Computed values

AlLiSiS₄ [No. 82] by HSE06 hybrid DFT -> magnetic moment 0.00 μB per atom
AuTlF₄ [No. 83] by HSE06 hybrid DFT -> calculated band gap 2.42 eV
beta-C₃N₄ by r2SCAN meta-GGA -> magnetic moment 0.00 μB per atom
MnAg₂O₂ [No. 12] by r2SCAN+rVV10 -> formation energy -1.18 eV per atom
BiNaS₂ [No. 141] by HSE06+D3 -> calculated least direct gap 1.23 eV, density 5.58 g/cm³, energy above competing phases 15 meV/atom; vs lab value: BiNaS2 (alloy, Fm-3m): band gap 1.4 eV (nanostructure, optical absorption)
BaGe₂ [No. 186] by HSE06 hybrid DFT -> calculated band gap 0.63 eV; vs lab value: BaGe2 (orthorhombic, Pnma): band gap 1.0 eV
Pd₂OF₂ [No. 15] by r2SCAN meta-GGA -> calculated band gap 0.18 eV
PbRb₂Cl₆ [No. 225] by HSE06 hybrid DFT -> calculated least direct gap 2.29 eV, calculated band gap with spin-orbit coupling 2.29 eV